First-principles data

| formula | space group | case | functional | result | lab value |
|---|---|---|---|---|---|
| Sc2BC2 | I4/mmm | - | PBEsol | lattice constant a 3.301 Å; lattice constant c 10.61 Å; density 3.582 g/cm³; mean distance to the nearest neighbour 1.776 Å; shortest distance from C to its first shell of neighbours 1.483 Å; longest distance from C to its first shell of neighbours 1.483 Å | a = 3.326, c = 10.674 Å (diffraction) |
| strontium aluminate | P21, no. 4 | -0.5% biaxial strain in the (010) plane | r²SCAN | lattice constant a 5.142 Å; lattice constant b 8.848 Å; lattice constant c 8.410 Å; density 3.575 g/cm³; mean distance to the nearest neighbour 1.859 Å; shortest distance from O to its first shell of neighbours 1.740 Å | SrAl2O4 (P21): a = 8.447, b = 8.816, c = 5.163 Å (diffraction, on the paper's own axes) |
| GaAl2As3 | P3m1, no. 156 | +2.4% biaxial strain in the (0001) plane | HSE06 | lattice constant a 4.109 Å; lattice constant c 19.45 Å; density 4.069 g/cm³; mean distance to the nearest neighbour 2.462 Å; shortest distance from Al to its first shell of neighbours 2.459 Å; longest distance from Al to its first shell of neighbours 2.497 Å | - |
| C40 vanadium disilicide | - | -0.5% biaxial strain in the (11-20) plane | r²SCAN | lattice constant a 4.519 Å; lattice constant c 6.290 Å; density 4.781 g/cm³; mean distance to the nearest neighbour 2.462 Å; shortest distance from V to its first shell of neighbours 2.479 Å; longest distance from V to its first shell of neighbours 2.651 Å | unstrained VSi2 (hexagonal, P6222): a = 4.6, c = 6.4 Å, density = 4.7 g/cm³ |
| AgInGeS4 | I-4, no. 82 | - | HSE06 | lattice constant a 5.937 Å; lattice constant c 9.968 Å; density 4.004 g/cm³; mean distance to the nearest neighbour 2.304 Å | - |
| WNi2 | Cmcm, no. 63 | +2% biaxial strain in the (001) plane | r²SCAN | lattice constant a 2.656 Å; lattice constant b 13.70 Å; lattice constant c 4.116 Å; density 13.36 g/cm³; mean distance to the nearest neighbour 2.520 Å; shortest distance from W to its first shell of neighbours 2.527 Å | - |
| TiNi6Zn | P-6m2, no. 187 | - | PBEsol | lattice constant a 5.038 Å; lattice constant c 4.044 Å; density 8.694 g/cm³; mean distance to the nearest neighbour 2.477 Å | - |
| GePbC2 | P3m1, no. 156 | - | r2SCAN+rVV10 | lattice constant a 3.287 Å; lattice constant c 26.05 Å; density 8.280 g/cm³; mean distance to the nearest neighbour 2.005 Å; shortest distance from C to its first shell of neighbours 1.524 Å; longest distance from C to its first shell of neighbours 2.297 Å | - |
| Au4Ga3Bi3 | P3m1 | - | r²SCAN | lattice constant a 4.453 Å; lattice constant c 13.68 Å; density 11.48 g/cm³; mean distance to the nearest neighbour 2.732 Å; shortest distance from Bi to its first shell of neighbours 2.856 Å; longest distance from Bi to its first shell of neighbours 3.031 Å | - |
| PdPtGe | P63mc, no. 186 | +1.2% biaxial strain in the (0001) plane | r²SCAN | lattice constant a 4.141 Å; lattice constant c 6.508 Å; density 12.86 g/cm³; mean distance to the nearest neighbour 2.525 Å; shortest distance from Pt to its first shell of neighbours 2.501 Å; longest distance from Pt to its first shell of neighbours 2.925 Å | - |
| shandite-type Ni3In2Se2 | - | +1% uniaxial strain along [1-100] | PBEsol | lattice constant a 5.383 Å; lattice constant c 14.05 Å; density 8.020 g/cm³; mean distance to the nearest neighbour 2.402 Å; shortest distance from Ni to its first shell of neighbours 2.270 Å; longest distance from Ni to its first shell of neighbours 2.270 Å | unstrained Ni3In2Se2 (R-3m): a = 5.42, c = 14.214 Å (powder XRD) |
| Pb3Cd2S4Se | R3m | - | PBEsol | lattice constant a 4.057 Å; lattice constant c 49.84 Å; density 7.387 g/cm³; mean distance to the nearest neighbour 2.840 Å | - |
| MoReS2Te2 | Imm2 | -0.8% biaxial strain in the (001) plane | r²SCAN | lattice constant a 6.969 Å; lattice constant b 7.291 Å; lattice constant c 10.40 Å; density 7.562 g/cm³; mean distance to the nearest neighbour 2.491 Å; shortest distance from Te to its first shell of neighbours 2.790 Å | - |
| Zr3Ir2Cu | Cmmm, no. 65 | -4.5% uniaxial strain along [001] | r²SCAN | lattice constant a 4.689 Å; lattice constant b 14.06 Å; lattice constant c 3.199 Å; density 11.36 g/cm³; mean distance to the nearest neighbour 2.824 Å; shortest distance from Cu to its first shell of neighbours 2.809 Å | - |
| Sr2CuZn2Sb3 | P63/mmc | at 1 GPa | r²SCAN | lattice constant a 4.496 Å; lattice constant c 24.08 Å; density 5.789 g/cm³; mean distance to the nearest neighbour 2.826 Å; shortest distance from Zn to its first shell of neighbours 2.696 Å; longest distance from Zn to its first shell of neighbours 2.773 Å | - |
| Co2Pt2Ni3 | C2/m, no. 12 | +2.4% uniaxial strain along [010] | PBEsol | lattice constant a 8.030 Å; lattice constant b 3.680 Å; lattice constant c 5.725 Å; density 13.58 g/cm³; mean distance to the nearest neighbour 2.527 Å; shortest distance from Ni to its first shell of neighbours 2.521 Å | - |
| NiFe3O6 | Cmmm, no. 65 | -3% uniaxial strain along [001] | r²SCAN | lattice constant a 7.313 Å; lattice constant b 9.699 Å; lattice constant c 2.854 Å; density 5.287 g/cm³; mean distance to the nearest neighbour 1.854 Å; shortest distance from Fe to its first shell of neighbours 1.783 Å | - |
| CaCoAs2 | P4/nmm | at 6 GPa | r²SCAN | lattice constant a 3.780 Å; lattice constant c 9.776 Å; density 5.917 g/cm³; mean distance to the nearest neighbour 2.558 Å; mean distance from the As site to its first shell of neighbours 2.648 Å | - |
| Ca2CoNi3 | C2/m, no. 12 | +3.6% uniaxial strain along [010] | PBEsol | lattice constant a 8.470 Å; lattice constant b 5.216 Å; lattice constant c 4.910 Å; density 5.848 g/cm³; mean distance to the nearest neighbour 2.599 Å; shortest distance from Co to its first shell of neighbours 2.455 Å | - |
| In4GaAs3Sb2 | Imm2, no. 44 | - | r²SCAN | lattice constant a 3.974 Å; lattice constant b 5.839 Å; lattice constant c 20.98 Å; density 6.805 g/cm³; mean distance to the nearest neighbour 2.793 Å; shortest distance from As to its first shell of neighbours 2.635 Å | - |
| C10H18 | P21/c, no. 14 | at 1.5 GPa | HSE06+D3 | lattice constant a 4.997 Å; lattice constant b 10.02 Å; lattice constant c 8.903 Å; density 1.229 g/cm³; mean distance to the nearest neighbour 1.094 Å; shortest distance from H to its first shell of neighbours 1.090 Å | C10H18 (P21/c): a = 5.264 Å (100 K, synchrotron powder X-ray diffraction, on the paper's own axes) |
| Co4AgAl5 | P4/mmm | - | PBEsol | lattice constant a 2.819 Å; lattice constant c 15.34 Å; density 6.518 g/cm³; mean distance to the nearest neighbour 2.478 Å | - |
| Fe2N | P-31m | - | PBEsol | lattice constant a 4.661 Å; lattice constant c 4.293 Å; density 7.752 g/cm³; mean distance to the nearest neighbour 1.885 Å; shortest distance from Fe to another atom 1.884 Å | a = 4.787, c = 4.42 Å (diffraction); Fe2N (phase not stated): density = 7.08 g/cm³ (X-ray density) |
| CuBSSe | Cc, no. 9 | at 12 GPa | HSE06 | lattice constant a 7.115 Å; lattice constant b 7.112 Å; lattice constant c 5.638 Å; density 5.452 g/cm³; mean distance to the nearest neighbour 1.999 Å; shortest distance from Se to its first shell of neighbours 2.020 Å | - |